Computed values

At the AM05 level, ScMnGe (Pnma) (remark: not the ground state) shows a ΔEf of -0.55 eV/atom.
According to LDA, pyrite-type PbO2 (Pa-3) has a mean atomic volume of 13.0 Å³ per atom. Experiment gives PbO2 (P42/mnm) a volume of 13.88 Å³/atom (diffraction).
According to rMS-RPBEl, ZrTe (Fm-3m) has an average DOS within approximately ±0.2 eV of the Fermi level of 1.004 states/eV per atom, a Fermi-surface average of vF of 5.932 10⁵ m/s and an energy difference ΔE with respect to the P-6m2 phase of 452.9 meV per atom.
According to PET-OMat-S (machine-learned potential), Pt2NiCuAl6 (Amm2) has a mean atomic volume of 14.3 Å³ per atom.
At the LDA level, CdMnSe2 (Cm) (remark: doubtful) shows a reciprocal of the direction-averaged inverse hole effective mass of 0.673 m₀.
According to PBEsol, CrAu2 (Pnma) (remark: not the ground state) has a frequency of the lowest Γ-point optical mode (negative values denote imaginary frequencies) of 50.34 cm-1.
At the PET-OMat-S (machine-learned potential) level, VMo2Si3C6 (P3m1) shows a ΔEf of 0.16 eV/atom.
According to r2SCAN, Al5Ga3Sb4As4 (Cm) has a density of 4.419 g/cm^3, a nearest-neighbor distance averaged over all atoms of 2.525 Å, a unit-cell parameter a of 14.55 Å, a unit cell dimension b of 8.413 Å, a cell parameter along the c axis of 8.470 Å and a ∠(a, c) of the conventional cell of 125.0 °.
At the PET-OMAD-S (machine-learned potential) level, Rb3KIn4P4H4 (R3m) shows a bulk modulus of 30 GPa.
According to SevenNet-0 (machine-learned potential), La3ZnN (P4/mmm) has a G_VRH of 16.29 GPa, an E_VRH of 44.22 GPa, a single-crystal elastic constant C11 of 71.22 GPa, a single-crystal elastic constant C12 of 39.12 GPa, a single-crystal elastic constant C13 of 45.71 GPa and a single-crystal elastic constant C33 of 62.04 GPa.
At the LDA level, Zr2CoNiPb2 (P-4m2) shows an average DOS within approximately ±0.2 eV of the Fermi level of 1.263 states/eV per atom and a highest spin moment of any atom of 0.000 μ_B.
At the EAM (force field) level, Co2PtAl4 (Imm2) (remark: doubtful: it relaxed to a cell whose proportions differ from the given one's by over 8%) shows a G_VRH of 48.67 GPa, an E_VRH of 128.8 GPa, a Hill-averaged Poisson ratio of 0.323, a polycrystalline longitudinal elastic wave velocity vl of 5.182 km s⁻¹, a transverse elastic wave velocity in the polycrystal of 2.651 km s⁻¹ and a Debye temperature (elastic) of 363.3 K.